HISS predicts that W₃TaS₄Se₄ in Imm2 has a computed band gap Eg of 0.00 eV.
PET-OMat-S (machine-learned potential) predicts that Ni₂Cu₂LiLa in P3̄m1 has a Hill shear modulus of 20.48 GPa, an aggregate Young's modulus Y (VRH) of 56.43 GPa, an elastic stiffness c11 of 110.3 GPa, an elastic stiffness c12 of 71.30 GPa, an elastic stiffness c13 of 47.43 GPa and an elastic stiffness c33 of 137.4 GPa.
TASK gives Kr (krypton) in P6₃/mmc (+2% axial strain along [11̄00] at fixed cross-section) an electron effective mass m* of 0.54 mₑ. In experiments on unstrained Kr (solid, Fm-3m), the electron mass is 0.5 m_e (from Wannier series of methyl iodide impurity, impurity absorption spectra).
r2SCAN+D3(BJ) predicts that 1T-Nb₂CS₂ (shear strain of +2.25% between the [11̄00] and [0001] directions) has an average nearest-neighbor distance of 2.333 Å, a minimum first-shell coordination distance d_min of C of 2.231 Å and a d_max from C to its first coordination shell of 2.234 Å.
DFT (LDA) gives LiAgAl2Se4 in I-42m (remark: doubtful: it includes the strain energy of another functional's geometry) a formation enthalpy of -0.80 eV atom⁻¹.
PET-OMat-S (machine-learned potential) predicts that CoZr₃Si₃ in C2/m has a frequency of the lowest Γ-point optical mode (negative values denote imaginary frequencies) of 94.18 cm^-1.
hybrid DFT (HSE06) predicts that KCs₂SbF₆ in Fm3̄m has a volume per atom of 21.9 Å3/atom.
DFT (LDA) predicts that Mg5Ni3O8 in R-3m (spins parallel) has a largest atomic spin magnetic moment of 1.514 μ_B.
DFT (r2SCAN) gives ZnCa in Pm3̄m an elastic stiffness c44 of 33.21 GPa, a polycrystalline Poisson's ratio ν (Hill average) of 0.225, a longitudinal sound speed in the polycrystalline material of 4.431 km s⁻¹, an isotropic aggregate VS of 2.641 km s⁻¹ and a ΘD (elastic) of 299.9 K.
DFT (r2SCAN) predicts that Cd₄RhLa₂Ge₂ in I4/mmm has a formation enthalpy of -0.49 eV atom⁻¹.
DFT (r2SCAN) predicts that CO₂ (carbon dioxide) in R3̄c (remark: doubtful: it includes the strain energy of another functional's geometry) has a formation enthalpy of -1.39 eV atom⁻¹.
DD-r2SCANH predicts that C3H12GaN in R3m has a computed minimum direct band gap of 9.219 eV.
DFT (PBEsol) gives Co₄TaNb₃ in P4/mmm (remark: doubtful) an electron spin polarization in an energy window around EF of 4.49 %.
hybrid DFT (HSE06) gives NbSTe in Cm a density of states within about 0.4 eV of the Fermi energy of 0.456 states/eV per atom.
DFT (LDA) gives chalcopyrite copper aluminum diselenide in I4̄2d ((100) plane strained biaxially by -1.5%) a volume per atom of 21.0 Å3/atom. In the lab, unstrained CuAlSe2 (I-42d) shows a volume of 21.54 Å³/atom (diffraction).
TM predicts that FeWV in P4/nmm (remark: doubtful) has a magnetic moment per atom of 0.54 μ_B/atom.
DFT (PBEsol) gives AuCuRb₂C₄ in P4/mmm a volume per atom of 24.9 Å3/atom.
SevenNet-l3i5 (machine-learned potential) predicts that OsBaF₆ in R3̄ has a bulk modulus of 32 GPa.
DFT (PBEsol) gives GaNiCr₄S₈ in F4̄3m an elastic stiffness c44 of 14.65 GPa, a largest atomic spin magnetic moment of 2.584 μ_B, a polycrystalline Poisson's ratio ν (Hill average) of 0.402, a longitudinal sound speed in the polycrystalline material of 5.358 km s⁻¹, an isotropic aggregate VS of 2.172 km s⁻¹ and a ΘD (elastic) of 288.2 K.
GFN1-xTB (tight binding) predicts that NbSe₂ (niobium diselenide) in P6₃/mmc has a density of states within about 0.4 eV of the Fermi energy of 0.998 states/eV per atom.
SevenNet-l3i5 (machine-learned potential) predicts that Al₂Cu₃AgPt₂ in R3m has a frequency of the lowest Γ-point optical mode (negative values denote imaginary frequencies) of 44.39 cm^-1.
DFT (r2SCAN) gives Fe4Co4SiGe3 in P-1 (remark: doubtful: this method may have relaxed the cell to another structure than the given one) a magnetic moment per atom of 1.21 μ_B/atom.
DFT (r2SCAN) predicts that high quartz (silica) has an electron effective mass m* of 0.52 mₑ. When SiO2 (amorphous) is measured, the electron mass is 0.5 m_e (film, tunnelling effective mass, thermally grown thin oxide, Fowler-Nordheim tunnelling).
vdW-DF3-opt1 predicts that IrMnTiGe in F4̄3m has a bulk modulus of 238 GPa.
PET-OMat-S (machine-learned potential) gives NaSbSe₂ in R3̄m a volume per atom of 26.5 Å3/atom.
DFT (PBEsol) gives PbHgLa in P6₃mc (with the lattice vectors of EuHgPb) a density of states within about 0.2 eV of the Fermi energy of 0.928 states/eV per atom.
DFT (r2SCAN) predicts that Pt4Ag3Sn in I4/mmm (+2.4% biaxial strain in the (110) plane) has an out-of-plane strain ε⊥ for the (110) orientation of -2.287 %.
DFT (LDA) gives B2 NiMn in Pm-3m a volume per atom of 11.3 Å3/atom. Measurements on it find a volume of 13.23 Å³/atom (diffraction).
DFT (PBEsol) gives Co₄NbTa in P6₃mc (collinear AFM, moments changing sign from one (112̄0) plane to the next) a ρ_calc of 11.58 g/cm3 and an average nearest-neighbor distance of 2.470 Å.
PET-OMat-S (machine-learned potential) gives La₂PAs in Imma an isotropic aggregate VS of 2.626 km s⁻¹ and a ΘD (elastic) of 283.9 K.
WC predicts that ZnCdMg₂S₄ in P3m1 ((0001) plane strained biaxially by +2.4%) has a computed band gap Eg of 1.78 eV.
DFT (LDA) predicts that PtLi7 in Fm-3m (+2% biaxial strain in the (001) plane) has a volume per atom of 14.7 Å3/atom.